Computed values

formula, space group, system, theory, remark, highest zone-center phonon [cm-1], experiment
Ga2AlPN2, Imm2, -, DFT-PBEsol, without LO-TO splitting, 605, -
Si4C3Ge, P-43m, at 6 GPa, DFT (r2SCAN), without LO-TO splitting, 688, -
Se5S3, P1, at 8 GPa, HSE06+D3, without LO-TO splitting, 438, -
ferrous telluride (FeTe), Fm-3m, -, PET-OMat-S (machine-learned potential), not the ground state; without LO-TO splitting, 131, -
CdSiBi2, I-42d, "+2% uniaxial strain along [100], other dimensions held", PET-OMat-S (machine-learned potential), without LO-TO splitting, 274, -
scandium aluminum silver selenide Sc3Al2AgSe8, R3m, -, DFT (r2SCAN), without LO-TO splitting, 336, -
magnesium indium tin arsenide MgIn2SnAs4, I-42m, -, MACE-MPA-0+D3(BJ) (machine-learned potential), without LO-TO splitting, 305, -
intermetallic MgAg4Sn, F-43m, on the lattice of MgCu4Sn, MACE-MPA-0 (machine-learned potential), without LO-TO splitting, 449, -
15R-zinc monosulfide, -, -, DFT (r2SCAN), without LO-TO splitting, 341, ZnS (F-43m): highest zone-centre phonon = 277 cm⁻¹ (Raman scattering at room temperature)
cadmium mercury zinc telluride CdHg2Zn2Te5, R3m, -, DFT-PBEsol, without LO-TO splitting, 182, -
Ag2TeI4, I4/m, -, AM05, without LO-TO splitting, 139, -
intermetallic TiNb5W2Al4, I4mm, +2.4% shear strain between [110] and [001], DFT-PBEsol, without LO-TO splitting, 335, -
SnTeS4, P2/m, -, r2SCAN+D3(BJ), without LO-TO splitting, 331, -
SnB2O3H2, P31m, -, rVV10, without LO-TO splitting, 2234, -
intermetallic TaCu3, Pm-3m, -, rev-vdW-DF2, without LO-TO splitting, 171, -
KTlAgTaSe4, I222, on the lattice of KTlInTaSe4, DFT-PBEsol, without LO-TO splitting, 253, -